* Ba<sub>3</sub>O<sub>9</sub>Ti<sub>2</sub>Zr [Pmm2]: B3LYP calculated bandgap energy 4.0 eV
* ordered Mo<sub>0.75</sub>W<sub>0.25</sub>Se<sub>2</sub> [Imm2], +3.6% (010) biaxial strain, out-of-plane dimension fixed: GFN1-xTB (tight binding) calculated bandgap energy 0.7 eV
* AlGaN<sub>3</sub>Sc [P3m1]: GW (G₀W₀@LDA) calculated bandgap energy 2.6 eV
* yttrium orthoaluminate [R-3c], (0001)-plane biaxial strain: +0.5%: r2SCAN calculated bandgap energy 5.7 eV
* GeO<sub>8</sub>SiSn<sub>2</sub> [Cmm2], (010)-plane biaxial strain: -1.5%: SCAN calculated bandgap energy 2.0 eV
* ZrGe3O8 [C222], -1% biaxial strain in the (100) plane: PBE calculated bandgap energy 2.6 eV
* germanium selenide, two-dimensional crystal, +3% in-plane biaxial strain: r2SCAN+rVV10 calculated bandgap energy 1.5 eV
* S<sub>3</sub>Se<sub>3</sub>Sn<sub>2</sub>Ti [P3m1]: HSE06 calculated bandgap energy 0.9 eV
* orthorhombic zinc silicon nitride [Pna2<sub>1</sub>], -1.5% uniaxial strain parallel to [100]: HSE06@PBE calculated bandgap energy 5.0 eV
* N<sub>3</sub>Sc<sub>2</sub>Y [Immm], under 2 GPa: r2SCAN calculated bandgap energy 0.4 eV
* AlInO<sub>3</sub> [R3], +2.25% (0001) biaxial strain, out-of-plane dimension fixed: LDA calculated bandgap energy 2.1 eV
* PZT 50/50 [P4/mmm]: mBJ calculated bandgap energy 2.3 eV
* BiGdO<sub>8</sub>V<sub>2</sub> [I-4m2]: PBE calculated bandgap energy 2.9 eV [lab value: BiGdO8V2 (alloy, I41/amd): band gap = 2.6 eV (diffuse reflectance)]
* SiO2 [Ima2], +0.5% biaxial strain in the (001) plane: PBE0@PBE calculated bandgap energy 8.2 eV [lab value: unstrained SiO2 (amorphous): band gap = 8.8 eV (photoconductivity threshold taken as the gap)]
* ordered K<sub>0.5</sub>Rb<sub>0.5</sub>H [P4/mmm]: HSE06 calculated bandgap energy 3.5 eV
* O<sub>8</sub>SiSnZn<sub>4</sub> [I-4]: HSE06@PBE calculated bandgap energy 3.6 eV